DFT results

C15 ZrMo2 in Fd-3m
functional: PBE+rVV10L
calculated band gap: 0.0 eV
observed: band gap = 0 eV (Laves, a metal, no gap)

hafnium diselenide in Pa-3, under 2 GPa
functional: PBE
calculated band gap: 0.0 eV
observed: HfSe2 (1T) at ambient pressure: band gap = 1.1 eV (indirect)

TiTa2Nb2N5 in I4/mmm
functional: PBE
calculated band gap: 0.0 eV

In2GaSe3 in C2/m, -4.5% biaxial strain parallel to (001), zero out-of-plane strain
functional: PBEsol+D3
calculated band gap: 0.9 eV

ordered GaTe0.75S0.25 in Cmmm
functional: r2SCAN
calculated band gap: 0.2 eV

ordered Cd0.5Zn0.5O in R3m, biaxial ε∥ = +1%, (0001) plane
functional: PBEsol+U
remark: doubtful: so small a gap may close between the k-points
calculated band gap: 0.1 eV

Fe2CoPt in Pmm2, biaxial ε∥ = -0.8%, (001) plane
functional: PBE
calculated band gap: 0.0 eV

2H-tin disulfide
functional: r²SCAN+D3(BJ)
calculated band gap: 1.7 eV
observed: band gap = 2.1 eV (n-type)

magnesium germanium nitride in P3m1
functional: GW (G₀W₀@PBE)
calculated band gap: 1.3 eV
observed: MgGeN2 (Pna21): band gap = 4.28 eV (film, optical transmittance)

Al4MgZnO8 in F-43m, biaxial ε∥ = +2%, (111) plane
functional: LDA
calculated band gap: 3.8 eV

zirconium(IV) nitride in Fd-3m
functional: HSE06@PBE
calculated band gap: 1.8 eV
observed: Zr3N4 (cubic Th3P4 type, I-43d): band gap = 1.6 eV (direct; spectroscopy combined with theory, soft X-ray spectroscopy)

SnLa2TiO6 in R-3
functional: PBEsol
calculated band gap: 1.1 eV